Calculated properties

Task: estimate the Boltzmann equation in PET-MAD, on a structure that the potential relaxed and DFT didn't result for Cs2NaO4P (P21/m) (temperature: 300).
Answer: relative coherence contribution to the lattice thermal conductivity at 300 K (BTE, machine-learned potential) 19 %, four-phonon scattering rate normalized to the total rate for heat-carrying phonons at 300 K (BTE with MLP force constants) 15 % and mean free path above which phonons carry half of the heat at 300 K (Boltzmann transport, machine-learned potential) 7.3 nm

Task: estimate the r2SCAN result for Co3In2S2 (R-3m).
Answer: formation energy from the elements -0.3 eV atom⁻¹

Q: What does HSE06 give for beta-SbO2 (C2/c)?
A: The theoretical minimum vertical gap between the valence and conduction bands is 3.65 eV.
As measured, SbO2 (Pna21) has a band gap of 3.26 eV (powder, UV-vis absorption at room temperature).

Q: What does HSE06 give for RbKLuF5 (C2/m)?
A: The theoretical minimum vertical gap between the valence and conduction bands is 8.54 eV.